Computed values

We ran optB88-vdW on Nb3V2C2N3 in P3m1, trigonal and found that its electronic density of states near the Fermi level (within about 0.4 eV) is 0.517 states/eV per atom.

We ran r²SCAN+rVV10 on a Ga_Si center in CsSiP2O7F in P21, monoclinic (1 in every 4 substituted) and found that its total magnetization of the cell is 1 Bohr magnetons and its highest spin magnetic moment among all atomic sites is 0.097 Bohr magnetons.

When zircon-type scandium arsenate (110) in I41/amd, tetragonal (4.8 Å thick) is calculated with DFT-LDA, the EA is 4.75 eV.

We ran HSE06 hybrid DFT on Ba2Nb2O7 in C2/m, monoclinic and found that its calculated lowest direct bandgap is 5.865 eV.

When Fe3Si (Fm-3m) is measured, the ordered moment is 1.35 μB (DO3 ordered, for Fe, polarized neutron diffraction). When Fe3Si (triiron silicide) in Fm-3m, cubic is calculated with DFT-LDA, the electronic density of states near the Fermi level (within about 0.4 eV) is 1.033 states/eV per atom, the spin polarisation in the vicinity of the Fermi level is 13.61 % and the highest spin magnetic moment among all atomic sites is 2.424 Bohr magnetons.

We ran HSE06 hybrid DFT on a C_i^{0} center in MoCr2 in P63/mmc, hexagonal (36-atom supercell, Cr-rich conditions) (remark: doubtful: it includes the strain energy of another functional's geometry) and found that its formation enthalpy is -0.34 eV.

We ran rVV10 on Ta substituting for Th in ThPbI5Br in Cc (1 in 4) and found that its total magnetization of the cell is 1 Bohr magnetons and its highest spin magnetic moment among all atomic sites is 0.638 Bohr magnetons.

Experimentally, undoped InS (β, orthorhombic, Pnnm) has a band gap of 2.07 eV (indirect). When Hf substituting for In in InS in Pnnm (1 in 16) is calculated with HSE06 hybrid DFT (remark: doubtful: it relaxed to a cell whose proportions differ from the given one's by over 8%), the calculated widest band gap in the vicinity of the Fermi level is 1.398 eV and the calculated energy of the lowest unoccupied state relative to the highest occupied state is 0.000 eV.

When a Mn_Cd center (next to 1 S and 3 Te) in ordered Mg0.5Cd0.5S0.5Te0.5 in R3m, rhombohedral (1 in every 8 substituted) is calculated with DFT (PBEsol), the calculated energy of the lowest unoccupied state relative to the highest occupied state is 0.083 eV.

When an Au_In center in corundum-type indium oxide in R-3c, rhombohedral (x_Au = 6.25%) is calculated with r²SCAN+D4, the total magnetization of the cell is 2 Bohr magnetons and the highest spin magnetic moment among all atomic sites is 0.890 Bohr magnetons.

When BaPdAg2In4 in R-3m, rhombohedral is calculated with r2SCAN meta-GGA, the lattice parameter a is 4.685 Å, the unit cell dimension c is 31.11 Å, the mass per unit volume is 7.740 g/cc, the average nearest-neighbour interatomic distance is 2.935 Å and the shortest nearest-neighbor distance is 2.822 Å.

Experiment gives Cu2HgSnTe4 (tetragonal, I-42m) a density of 6.7539 g/cm³ (calculated from lattice parameters, X-ray diffraction). We ran DFT (PBEsol) on Cu2HgSnTe4 in Fmm2 and found that its lattice parameter a is 8.764 Å, its b is 8.779 Å, its unit cell dimension c is 12.25 Å, its mass per unit volume is 6.741 g/cc, its average nearest-neighbour interatomic distance is 2.616 Å and its average distance between Hg and its 4 nearest neighbours is 2.821 Å.